Calculated properties

crystal, space group, experiment, theory, calculated bandgap energy [eV]
VCo7, Fm-3m, -, DFT (r2SCAN), 0.0
monoclinic Ag2HgGeSeS3, "Cm, No. 8", -, r2SCAN+rVV10, 0.5
monoclinic Sc6Sb5Se, "C2/m, No. 12", -, DFT (r2SCAN), 0.0
monoclinic K2WO4, "C2/m, No. 12", -, hybrid DFT (HSE06), 6.2
Cu3SbSe3, Pnma, "band gap = 0.95 eV (powder, 295 K, optical absorption edge)", HSE06+D3, 1.4
hexagonal Hf5Sn4, "P6_3/mcm, No. 193", -, r2SCAN+rVV10, 0.0
Ce6PaO12, R-3, -, hybrid DFT (HSE06), 0.0
tetragonal BaSr3Bi2O, "I4mm, No. 107", -, hybrid DFT (HSE06), 1.3